Computed values

Q: What does hybrid DFT (HSE06) give for HfS2O8 in P-3m1?
A: The calculated smallest valence-to-conduction band separation at the same k-point is 6.20 eV.

Task: estimate the r2SCAN0 result for SrB2O4 in Pccn.
Answer: calculated smallest valence-to-conduction band separation at the same k-point 8.43 eV and density 3.65 g/cc

Experimentally, Al2O3 (sapphire, R-3c) has a band gap of 8.86 eV (perpendicular orientation).
Q: What does hybrid DFT (HSE06) give for the aluminum oxide Al2O3 in Cm?
A: The calculated smallest valence-to-conduction band separation at the same k-point is 5.72 eV.

Task: estimate the hybrid DFT (HSE06) result for the calcium aluminum carbide CaAl2C2 in P-3m1.
Answer: calculated smallest valence-to-conduction band separation at the same k-point 2.76 eV

Task: estimate the hybrid DFT (HSE06) result for the calcium magnesium manganese oxide CaMgMn2O4 in Cmmm.
Answer: calculated smallest valence-to-conduction band separation at the same k-point 3.91 eV

Task: estimate the hybrid DFT (HSE06) result for ordered ReSe0.5S1.5 in P-1.
Answer: calculated smallest valence-to-conduction band separation at the same k-point 1.70 eV

As measured, GeO2 (rutile, P42/mnm) has a band gap of 4.68 eV.
Q: What does hybrid DFT (HSE06) give for GeO2 in P-31m?
A: The calculated smallest valence-to-conduction band separation at the same k-point is 3.13 eV.

Task: estimate the hybrid DFT (HSE06) result for the barium zirconium nitride Ba4ZrN4 in P-1.
Answer: calculated smallest valence-to-conduction band separation at the same k-point 1.85 eV

Q: What does hybrid DFT (HSE06) give for the yttrium tungsten boride YWB4 in Pbam?
A: The calculated smallest valence-to-conduction band separation at the same k-point is 0.54 eV, the density is 8.33 g/cc and the energy relative to the most stable decomposition products is -55 meV/atom.

Q: What does hybrid DFT (HSE06) give for NaAg3Si2O6 in Pca21?
A: The calculated smallest valence-to-conduction band separation at the same k-point is 2.49 eV.

Task: estimate the hybrid DFT (HSE06) result for Al4Mn5CdAs4Se6 in R3m.
Answer: calculated smallest valence-to-conduction band separation at the same k-point 1.06 eV

Experimentally, WY2O6 (P21/m) has a density of 6630 kg/m³, or 6.63 g/cm³.
Q: What does r2SCANh give for monoclinic WY2O6?
A: The calculated smallest valence-to-conduction band separation at the same k-point is 4.69 eV, the calculated band gap in the presence of spin-orbit coupling is 4.60 eV, the density is 6.83 g/cc and the energy relative to the most stable decomposition products is -62 meV/atom.

Task: estimate the hybrid DFT (HSE06) result for PrBO3 in P-1 (remark: 4f levels left out).
Answer: calculated smallest valence-to-conduction band separation at the same k-point 6.81 eV

Task: estimate the r2SCANh result for KHI2 in P2_1/c.
Answer: calculated smallest valence-to-conduction band separation at the same k-point 4.91 eV, calculated band gap in the presence of spin-orbit coupling 4.65 eV, density 3.19 g/cc and energy relative to the most stable decomposition products 29 meV/atom

Task: estimate the hybrid DFT (HSE06) result for Ta3RhAl2O6F12 in P-3.
Answer: calculated smallest valence-to-conduction band separation at the same k-point 4.52 eV and calculated band gap in the presence of spin-orbit coupling 4.51 eV

Q: What does hybrid DFT (HSE06) give for RbBC4N4 in I4_1/a?
A: The calculated smallest valence-to-conduction band separation at the same k-point is 7.91 eV.

Q: What does hybrid DFT (HSE06) give for Sn2Ta2O9 in P2/m?
A: The calculated smallest valence-to-conduction band separation at the same k-point is 4.42 eV and the calculated band gap in the presence of spin-orbit coupling is 3.69 eV.

Task: estimate the hybrid DFT (HSE06) result for Ti(NO3)4 in P21/c.
Answer: calculated smallest valence-to-conduction band separation at the same k-point 4.72 eV

Q: What does hybrid DFT (HSE06) give for BiLaTeO6 in P2_12_12_1?
A: The calculated smallest valence-to-conduction band separation at the same k-point is 4.66 eV.

When GaAlO3 (alloy, R-3c) is measured, the band gap is 6.45 eV (film, XPS energy-loss onset).
Task: estimate the hybrid DFT (HSE06) result for GaAlO3 in Pna21.
Answer: calculated smallest valence-to-conduction band separation at the same k-point 5.27 eV

Measurements on GaAgO2 (Pna21) find a band gap of 2.19 eV (powder).
Q: What does hybrid DFT (HSE06) give for β-GaAgO2?
A: The calculated smallest valence-to-conduction band separation at the same k-point is 1.90 eV, the density is 6.30 g/cc and the energy relative to the most stable decomposition products is 43 meV/atom.

Task: estimate the hybrid DFT (HSE06) result for the zirconium titanium ruthenium germanide ZrTiRu4Ge2 in P4/mmm.
Answer: calculated smallest valence-to-conduction band separation at the same k-point 0.78 eV, density 9.99 g/cc and energy relative to the most stable decomposition products 9 meV/atom

Task: estimate the hybrid DFT (HSE06) result for LiBa2InTe3 in P3m1.
Answer: calculated smallest valence-to-conduction band separation at the same k-point 2.12 eV and calculated band gap in the presence of spin-orbit coupling 1.77 eV

When BaSbO3 (breathing-distorted cubic perovskite, Fm-3m) is measured, the smallest direct gap is 2.54 eV (powder, 300 K, diffuse reflectance spectroscopy).
Q: What does hybrid DFT (HSE06) give for BaSbO3 in R-3?
A: The calculated smallest valence-to-conduction band separation at the same k-point is 2.72 eV.

Task: estimate the hybrid DFT (HSE06) result for the silver magnesium tin sulfide Ag2MgSnS4 in I-42m.
Answer: calculated smallest valence-to-conduction band separation at the same k-point 1.64 eV

In the lab, Mg3As2 (cubic, Ia-3) shows a band gap of 2.6 eV.
Task: estimate the r2SCAN+rVV10 result for the magnesium arsenide Mg3As2 in P4_2/nmc.
Answer: calculated smallest valence-to-conduction band separation at the same k-point 1.66 eV

In the lab, Bi2O3 (phase not stated) shows a band gap of 2.8 eV (n-type) and a density of 9.044 g/cm³ (from fused basic nitrate). In the lab, Bi2O3 (β, tetragonal, P-421c) shows a band gap of 2.58 eV.
Task: estimate the r2SCANh result for the bismuth oxide Bi2O3 in C2/m.
Answer: calculated smallest valence-to-conduction band separation at the same k-point 2.25 eV, calculated band gap in the presence of spin-orbit coupling 1.76 eV, density 9.78 g/cc and energy relative to the most stable decomposition products 108 meV/atom

When PbS (Fm-3m) is measured, the smallest direct gap is 0.41 eV (rocksalt, 300 K), the band gap is 0.39 eV (300 K) and the density is 7.5 g/cm³ (cubic).
Task: estimate the hybrid DFT (HSE06) result for galena (PbS) in Fm-3m.
Answer: calculated smallest valence-to-conduction band separation at the same k-point 0.85 eV, calculated band gap in the presence of spin-orbit coupling 0.35 eV, density 7.49 g/cc and energy relative to the most stable decomposition products -327 meV/atom

Q: What does hybrid DFT (HSE06) give for H3O4N in R3?
A: The calculated smallest valence-to-conduction band separation at the same k-point is 5.89 eV.

Q: What does hybrid DFT (HSE06) give for the thallium barium niobium oxide TlBaNbO4 in P2_12_12_1?
A: The calculated smallest valence-to-conduction band separation at the same k-point is 4.88 eV and the calculated band gap in the presence of spin-orbit coupling is 4.50 eV.

Q: What does r2SCAN+U+rVV10 give for CuCo4O5 in P-1?
A: The calculated smallest valence-to-conduction band separation at the same k-point is 1.46 eV.

Task: estimate the hybrid DFT (HSE06) result for the strontium copper tin telluride SrCu2Sn2Te4 in Cm.
Answer: calculated smallest valence-to-conduction band separation at the same k-point 0.62 eV